At the GGA-PBE level, Cd₆S₃SeTe₂ (space group P3m1) shows a volume of 30 Å³ per atom.

At the MACE-MPA-0 (machine-learned potential) level, Nb₄CrN₅ (space group R3̄m) shows a volume of 10 Å³ per atom.

At the GGA-PBEsol level, TiNbN₂ (space group P4/mmm) shows a volume of 10 Å³ per atom.

At the GGA-PBEsol level, SnSiO4 (space group Cc) shows a volume of 17 Å³ per atom.

At the CHGNet 0.3.0 (machine-learned potential) level, LiMg (space group P-6m2) shows a volume of 21 Å³ per atom.

At the MACE-MPA-0 (machine-learned potential) level, ordered TiSi₀.₅Ge₁.₅ (space group C222) ((001) biaxial strain, ε = -1%) shows a volume of 15 Å³ per atom.

At the SevenNet-0 (machine-learned potential) level, tungsten diphosphide (space group C2/m) ((010) biaxial strain, ε = -0.5%) shows a volume of 15 Å³ per atom. Experiment gives unstrained WP2 (C2/m) a volume of 14.60 Å³/atom (diffraction).

According to PET-OMAD-S (machine-learned potential), Ti₂NbTaSi₄ (space group Pmmm) ((010) biaxial strain, ε = +0.8%) has a volume of 15 Å³ per atom.

At the SevenNet-l3i5 (machine-learned potential) level, gallium antimonate (space group P3₁21) shows a volume of 16 Å³ per atom.

According to PBE+U, TlPbV₂F₉ (space group C2/c) has a volume of 15 Å³ per atom.

At the DFT-LDA level, Pt₃CoSi₄ (space group P2₁/m) ((010) biaxial strain, ε = +2%) shows a volume of 14 Å³ per atom.

At the PET-OMAD-S+D3(BJ) (machine-learned potential) level, lead zirconate titanate 50/50 (space group P4mm) shows a volume of 13 Å³ per atom.